Calculated properties

1. Pb3SnO [Pm-3m]: DFT-LDA (remark: doubtful: it includes the strain energy of another functional's geometry) ΔEf -0.38 eV per atom
2. Zr3Pd2PtIn3 [P-62m]: HSE ΔEf -0.80 eV per atom
3. Sn4Zn4Se7Te [P3m1]: r²SCAN ΔEf -0.49 eV per atom
4. CSi5 [R32]: N12 ΔEf 0.23 eV per atom
5. CdRhCo2C [P4/mmm]: DFT-LDA (remark: doubtful: it includes the strain energy of another functional's geometry) ΔEf 0.05 eV per atom
6. Hf3Co2Ni2Si5 [Pmm2]: HSE (remark: doubtful: it includes the strain energy of another functional's geometry) ΔEf -0.54 eV per atom
7. Ir2Cu4Al9 [P-3m1]: GGA-PBEsol ΔEf -0.45 eV per atom
8. NbRh [P2/m]: DFT-LDA (remark: doubtful: it includes the strain energy of another functional's geometry) ΔEf -0.41 eV per atom
9. YRu2GeSi [I4mm]: GGA-PBEsol ΔEf -0.80 eV per atom
10. ordered GaAs0.375Sb0.625 [P3m1]: GGA-PBEsol ΔEf -0.15 eV per atom
11. NiPt3 [P4/mmm]: OFR2 (remark: not the ground state) ΔEf -0.06 eV per atom
12. CoCu2In4 [R-3m]: SevenNet-0 (machine-learned potential) ΔEf 0.19 eV per atom
13. TeAs2 [P-3m1]: MACE-MPA-0+D3(BJ) (machine-learned potential) ΔEf 0.01 eV per atom
14. W3TiSe8 [P-6m2]: r²SCAN (remark: doubtful: it includes the strain energy of another functional's geometry) ΔEf -0.73 eV per atom
15. CaLaIn4 [F-43m]: r²SCAN+SOC ΔEf -0.53 eV per atom
16. MoCo3 [P-6m2]: r²SCAN (remark: doubtful) ΔEf 0.24 eV per atom; vs observed: MoCo3 (P63/mmc): formation enthalpy -21.2 kJ/mol (298 K, solid-electrolyte emf data)
17. HfSeI2 [R3m]: MACE-MPA-0 (machine-learned potential) ΔEf -0.59 eV per atom
18. WMoRuNi [Pmm2]: WC (remark: doubtful: it includes the strain energy of another functional's geometry) ΔEf 0.04 eV per atom
19. LiInGeSe4 [I-4]: DFT-LDA (remark: doubtful: it includes the strain energy of another functional's geometry) ΔEf -0.56 eV per atom
20. Ba4RhAu [C2/m]: MACE-MPA-0 (machine-learned potential) ΔEf -0.37 eV per atom
21. Na2Cr2O7 [C2/m]: r²SCAN ΔEf -1.89 eV per atom; vs observed: Na2Cr2O7 (P-1): formation enthalpy -1979 kJ/mol (298 K)
22. BAl3SbAs3 [P3m1]: HSE (remark: doubtful: it includes the strain energy of another functional's geometry) ΔEf -0.16 eV per atom
23. Ir3Mg4 [R-3m]: HSE (remark: doubtful: it relaxed to a cell whose proportions differ from the given one's by over 8%) ΔEf -0.18 eV per atom
24. Ti2PtAl3 [Cmmm]: GGA-PBEsol ΔEf -0.67 eV per atom